DFT results

Task: estimate the DFT (r2SCAN) result for Ni5PtCu4Ga2 in C2/m.
Answer: mean nearest-neighbour (NN) distance of nickel for a coordination number of 12 2.545 angstrom and mean nearest-neighbour (NN) distance of platinum for a coordination number of 12 2.586 angstrom

Q: What does SevenNet-0 (machine-learned potential) give for TiAgAl5 in P4/mmm?
A: The Voigt–Reuss–Hill shear modulus is 20.09 GPa, the modulus of elasticity (Hill average) is 56.20 GPa, the C11 is 136.0 GPa, the C12 is 81.00 GPa, the C13 is 85.78 GPa and the C33 is 89.50 GPa.

Task: estimate the DFT (r2SCAN) result for ordered Al1.5Ga0.5S3 in P1 (remark: doubtful).
Answer: me* 0.46 m_0

Task: estimate the r2SCANh result for RbCuSe in P-6m2.
Answer: calculated Eg 1.1 eV

Task: estimate the hybrid DFT (HSE06) result for TaNb3Ni4Ga4 in P-43m.
Answer: calculated Eg 0.2 eV

Q: What does SevenNet-0 (machine-learned potential) give for Al4AsSe3 in I4/mmm?
A: The lowest optical-branch frequency at the BZ center (negative for an imaginary mode) is -25.05 1/cm.

Task: estimate the DFT-LDA result for Ga3BP4 in Amm2.
Answer: harmonic mean of the directional hole effective masses 0.222 m_0

Task: estimate the DFT (r2SCAN) result for AlB2-type ZrB2 (+3% shear strain between [0001] and [1-100]).
Answer: intrinsic resistivity at 300 K 5 μΩ cm
When unstrained ZrB2 (hexagonal, P6/mmm) is measured, the resistivity is 9.2 μΩ cm.

Task: estimate the DFT (PBEsol) result for D03 Mg3La.
Answer: volume 26 Å³/atom
In the lab, it shows a volume of 26.16 Å³/atom (diffraction).

Q: What does DFT (r2SCAN) give for In2Ga2As3Sb in P3m1 (at 0.5 GPa)?
A: The volume change is -0.856 %.

Task: estimate the DFT (PBEsol) result for ScZrSnN in P-3m1 (on the lattice of ScTiSnN).
Answer: intrinsic resistivity at 300 K 14 μΩ cm

Task: estimate the DFT (r2SCAN) result for MgScZr2N in P4/mmm.
Answer: ρab (phonon-limited, 300 K) 27.43 μΩ cm, phonon resistivity ρph parallel to c at T = 300 K 20.46 μΩ cm, λe-ph 0.291 and electron mean free path λ (300 K) 7.314 nm